Simulation summary

PBE run on AsCd₂Mn₂P (P4mm, #99) finished: magnetic moment per atom = 0.00 μB per atom
AM05 run on Pt4GeSi3 (Cmc21) finished: heat of formation = -0.69 eV atom⁻¹
PBE+D3(BJ) run on Al4Se3S (Pm) finished: heat of formation = -0.72 eV atom⁻¹
PBE run on CoMnNiSi (F4̄3m, #216) finished: calculated band gap = 0.00 eV
PBEsol run on FeCl2 (C2/m), +1.5% uniaxial strain along [010] (remark: not the ground state) finished: magnetic moment per atom = 0.00 μB per atom [expt.: unstrained FeCl2 (R-3m): saturation moment per atom = 1.467 μB (single crystal, in a saturating field, 4.2 K, saturation magnetisation above the metamagnetic transition)]
SCAN run on AlNbO4 (P-4m2) (remark: doubtful) finished: directionally averaged hole effective mass (harmonic mean) = 1.048 m₀
PET-OMat-S (machine-learned potential) run on Mg₆S₄SeTe (P3, #143), -3.6% biaxial strain in (0001), no Poisson relaxation finished: E_strain = 24.88 meV/atom, average in-plane stress (tensile positive) = -4.691 GPa
LDA run on W4S2Se3Te3 (P3m1) finished: calculated band gap = 0.00 eV
PBE run on C₂Ge₂Si₃Sn (Pm, #6) finished: average volume per atom = 16.3 Å^3/atom
r²SCAN+rVV10 run on trigonal tellurium finished: average volume per atom = 34.4 Å^3/atom [expt.: volume = 33.99 Å³/atom (diffraction)]
rev-vdW-DF2 run on AsBrSn₂ (Pmn2₁, #31), (010) plane strained biaxially by -1% finished: cell length a = 4.139 Å, cell parameter along the b axis = 11.59 Å, length of lattice vector c = 4.821 Å, volumetric mass density = 5.634 g/cm3, average nearest-neighbor distance = 2.782 Å, minimum distance from Br to its nearest neighbors = 2.918 Å
MACE-MPA-0 (machine-learned potential) run on Se₆TiZr₂ (P3̄m1, #164) finished: Hill shear modulus = 36.76 GPa, isotropic Young's modulus in the Voigt–Reuss–Hill (VRH) scheme = 95.74 GPa, elastic constant C11 = 203.4 GPa, elastic constant C12 = 50.55 GPa, elastic constant C13 = 33.01 GPa, elastic constant C33 = 116.9 GPa
PBEsol run on Hf₂O₈SnTi (Immm, #71), ε_[010] = +1.5%, uniaxial finished: directionally averaged hole effective mass (harmonic mean) = 1.923 m₀, E_strain = 2.674 meV/atom, uniaxial stress (tension positive) = 5.106 GPa
HSE06 run on Al₂As₄In₃Sb (Cm, #8) finished: calculated band gap = 1.08 eV
PBE run on thallium lead iodide (Pm3̄m, #221) finished: elastic constant C44 = 1.87 GPa, ν_VRH = 0.344
r²SCAN+rVV10 run on CuPt-ordered Ga₀.₅Al₀.₅As (R3m, #160) finished: calculated band gap = 1.35 eV